Q: What does GGA-PBEsol give for the (110) surface of MgNbCo2 (Fm-3m) (6.3 Å film)?
A: The γ_surf is 2.06 J/m2.

Task: estimate the HSE result for Pd2HfSr (P4/mmm, #123) (remark: doubtful: it includes the strain energy of another functional's geometry).
Answer: ΔEf -0.72 eV per atom

Q: What does PET-MAD-S 1.6 (machine-learned potential) give for the (10-10) surface of Hf3PtCu2Zn3 (P-62m) (11.8 Å film)?
A: The γ_surf is 2.26 J/m2.

Task: estimate the r²SCAN result for In4Al3P3As4 (P1).
Answer: lattice parameter a 4.124 Å, cell length b 4.124 Å and lattice parameter c 23.75 Å

Task: estimate the HSE03 result for wolframite-type TaScO4(110) surface (7.3 Å film) (remark: doubtful: it includes the strain energy of another functional's geometry).
Answer: γ_surf 1.43 J/m2

Q: What does r2SCAN+D3(BJ) give for Al4Te4BrClI2 (P1, #1)?
A: The volume per atom is 35.3 Å³ per atom.

Q: What does GGA-PBEsol give for Ag8Au(110) surface (I4/mmm, #139) (12.2 Å film)?
A: The work function Φ is 4.39 eV.

Task: estimate the HSE result for BiBaLi (P4/nmm, #129).
Answer: theoretical E_gap 0.63 eV

Q: What does rVV10 give for a 2D slab of SbP (R3m, #160) (1 layer)?
A: The theoretical E_gap is 1.72 eV.

Q: What does r²SCAN give for Ir3Hf2Y2 (R-3m, #166)?
A: The ΔEf is -0.97 eV per atom.

Q: What does GGA-PBEsol give for neutral V_Al (next to 8 Al, 1 Mo and 3 Nb) in Al9MoNbTa (Cm, #8) (36-atom cell)?
A: The electronic DOS in a window of about ±0.4 eV centered on the Fermi energy is 0.271 states/eV per atom, the total spin magnetic moment of the cell is 0.000 μ_B and the maximum site-projected spin moment is 0.000 μ_B.

Task: estimate the GGA-PBEsol result for the (001) surface of RuIr (Pmma) (14.1 Å film).
Answer: γ_surf 3.17 J/m2

Q: What does r2SCAN+D3(BJ)-ATM give for Sc_Ti in Ga6Ti (P63/mmc, #194) (1 in 6)?
A: The electronic DOS in a window of about ±0.4 eV centered on the Fermi energy is 0.354 states/eV per atom.

Q: What does r²SCAN give for neutral Ge_Sn (site 4 of 7) in Sn7Ge9 (P1, #1) (32-atom cell, Sn-rich)?
A: The ΔEf is -0.18 eV.

Task: estimate the GGA-PBEsol result for Au6PdMg2(010) surface (C2/m, #12) (3.9 Å film).
Answer: γ_surf 1.31 J/m2

Task: estimate the DD-r2SCANH result for Ru_In (site 3 of 4) in AlIn4P4As (Imm2, #44) (1 in 20) (remark: doubtful).
Answer: theoretical largest Eg near the Fermi energy 0.720 eV

Task: estimate the HSE result for Ti3CrC3N (Cm, #8).
Answer: electronic DOS in a window of about ±0.4 eV centered on the Fermi energy 0.098 states/eV per atom and maximum site-projected spin moment 2.328 μ_B

Q: What does DFT-LDA give for Cd_Al in SnAlO3 (P-31m, #162) (1 in 6)?
A: The theoretical largest Eg near the Fermi energy is 1.519 eV and the theoretical energy gap between occupied and unoccupied states is 0.000 eV.

Q: What does HSE give for TiV3 (Fm-3m)?
A: The electronic DOS in a window of about ±0.4 eV centered on the Fermi energy is 1.310 states/eV per atom.

Q: What does vdW-DF2 give for SnPd4Sc2Mg(11-20) surface (R-3m, #166) (9.1 Å film) (remark: doubtful: it includes the strain energy of another functional's geometry)?
A: The γ_surf is 0.87 J/m2.

Q: What does ωB97X give for chalcopyrite MgSiAs2?
A: The theoretical largest Eg near the Fermi energy is 6.017 eV and the theoretical energy gap between occupied and unoccupied states is 6.017 eV.
When it is measured, the band gap is 1.83 eV.

Q: What does r²SCAN give for a neutral H interstitial in Cu9ZnGa2 (P4/mmm) (48-atom cell, from the pure elements)?
A: The ΔEf is 0.57 eV.

Q: What does WC give for Cd_Al in AlGa4Y (Pmma, #51) (1 in 4)?
A: The electronic DOS in a window of about ±0.4 eV centered on the Fermi energy is 0.374 states/eV per atom.

Task: estimate the HSEsol result for AgPdCaSi2(100) surface (I-4m2, #119) (8.4 Å film).
Answer: theoretical E_gap 0.00 eV

Q: What does r²SCAN give for Bi2GaZr6 (P-62m, #189)?
A: The ΔEf is -0.54 eV per atom.

Task: estimate the r²SCAN result for Al2InBAs4(11-20) surface (R3m, #160) (3.9 Å film).
Answer: γ_surf 0.41 J/m2

Q: What does optB86b-vdW give for NbTiSb (P4/nmm, #129)?
A: The electronic DOS in a window of about ±0.2 eV centered on the Fermi energy is 0.592 states/eV per atom.

Q: What does GGA-PBEsol give for neutral Ti_Sc in Ti2ScLiO6 (Pmc21, #26) (40-atom cell)?
A: The total spin magnetic moment of the cell is 1 μ_B and the maximum site-projected spin moment is 0.443 μ_B.

Task: estimate the mBEEF result for Ag substituting for Mn in stannite-type CuMn2InSe4 (I-42m) (1 in 8).
Answer: total spin magnetic moment of the cell 4 μ_B and maximum site-projected spin moment 4.382 μ_B

Q: What does DFT-LDA give for Sn substituting for Ta (site 1 of 2) in HfTa2MoC4 (I-4m2) (25% Sn)?
A: The electronic DOS in a window of about ±0.4 eV centered on the Fermi energy is 0.330 states/eV per atom.

Task: estimate the BEEF-vdW result for neutral Y_Ge (site 2 of 3) in GaCu3Y2Ge4 (P-4m2, #115) (30-atom cell, from the pure elements) (remark: doubtful: it includes the strain energy of another functional's geometry).
Answer: ΔEf 1.44 eV

Task: estimate the GAM result for PuH3 (P63/mmc).
Answer: electronic DOS in a window of about ±0.4 eV centered on the Fermi energy 1.155 states/eV per atom, spin polarization ratio near the Fermi energy 99.84 % and maximum site-projected spin moment 5.039 μ_B